We ran SevenNet-l3i5 (machine-learned potential) on C15 MgZn2 [Fd-3m] and found that its volume is 16.9 Å³ per atom. In the lab, MgZn2 (P63/mmc) shows a volume of 16.23 Å³/atom (diffraction).
When HfTa2Nb2Si5 [R3m] is calculated with rVV10 (remark: doubtful: it includes the strain energy of another functional's geometry), the energy of formation is -0.13 eV per atom.
We ran rVV10 on Ge2SbAlTe5 [P3m1] and found that its volume is 29.8 Å³ per atom.
When Sr2HfNbO6 [I4/m] ((100)-plane biaxial strain: -0.75%) is calculated with r2SCAN, the volume is 13.2 Å³ per atom.
When LiAuSb [P4/nmm] is calculated with PBEsol, the energy of formation is -0.18 eV per atom.
When PdAu2Ag2Sb [P-4m2] is calculated with SCAN, the density of states within about 0.2 eV of the Fermi level is 0.396 states/eV per atom.
We ran PBE on Li2TaVO6 [R3] (remark: without LO-TO splitting) and found that its top optical phonon is 874 cm⁻¹.
We ran r2SCAN on WMoC [Pnc2] ([100] axis strained uniaxially by +2%) and found that its lattice constant a is 5.321 Å, its lattice constant b is 4.690 Å, its lattice constant c is 6.048 Å, its density is 12.84 g/cm³, its mean distance to the nearest neighbour is 2.106 Å and its shortest distance from W to its first shell of neighbours is 2.105 Å.
We ran PBEsol on aktashite (Cu6Hg3As4S12) ([0001] axis strained uniaxially by -1.5%) and found that its energy relative to the unstrained cell is 1.191 meV/atom and its uniaxial stress, positive in tension is -1.270 GPa.
We ran HSE06@PBE on CdCO3 [Pnma] (fixed SrCO3 cell) and found that its calculated smallest direct gap is 4.262 eV.
When PbHfO3 [I4/m] is calculated with PBEsol, the calculated band gap is 2.34 eV. Experimentally, PbHfO3 (perovskite, Pbam) has a band gap of 3.4 eV (optical measurement).
When Hg2AsBr [R3m] is calculated with LDA, the density of states within about 0.2 eV of the Fermi level is 0.150 states/eV per atom and the mean Fermi velocity is 3.250 10⁵ m/s.
When ZrWS4 [P-6m2] is calculated with PBE+D3(BJ), the energy of formation is -1.14 eV per atom.
When Cs2Mg2SbBi [P4mm] is calculated with PBE+D3(BJ), the volume is 36.5 Å³ per atom.
We ran SevenNet-l3i5 (machine-learned potential) on InBiF4 [Cmmm] and found that its bulk modulus is 13 GPa.
We ran Stillinger-Weber (force field) on CdZnS2 [P3m1] (-1% biaxial strain in the (0001) plane) and found that its volume is 21.9 Å³ per atom.
We ran EAM (force field) on FePt2Ni9 [Cmmm] ((001)-plane biaxial strain: +4.5%) and found that its energy relative to the unstrained cell is 18.74 meV/atom and its mean in-plane stress, positive in tension is 4.776 GPa.
We ran vdW-DF-cx on HfZrNbN3 [P-3m1] (+2% uniaxial strain along [11-20]) and found that its calculated band gap is 0.00 eV.
We ran MS2 on Li4NbO4 [I4/m] (remark: doubtful: it includes the strain energy of another functional's geometry) and found that its energy of formation is -2.28 eV per atom.
When YLu2ScO6 [R3] ((11-20)-plane biaxial strain: +1%) is calculated with HSE06, the calculated band gap is 5.84 eV.
When RuIrGeSi [P4mm] is calculated with PBEsol, the volume is 13.4 Å³ per atom.
When LiGaSe2 [R3m] (ordered Pm structure with 50% unlike-atom pairs) is calculated with SevenNet-l3i5 (machine-learned potential), the energy relative to the R3m order is -0.001 meV/atom.
We ran rigid-ion Morse (force field) on MgZn3O4 [P3m1] (-2.25% (10-10) biaxial strain, out-of-plane dimension fixed) and found that its energy relative to the unstrained cell is 11.62 meV/atom and its mean in-plane stress, positive in tension is -7.390 GPa.
We ran EAM (force field) on Fe8Co5Ni3 [P2/m] (+1.6% biaxial strain in the (001) plane) (remark: doubtful: it relaxed to a cell whose proportions differ from the given one's by over 8%) and found that its volume is 11.5 Å³ per atom.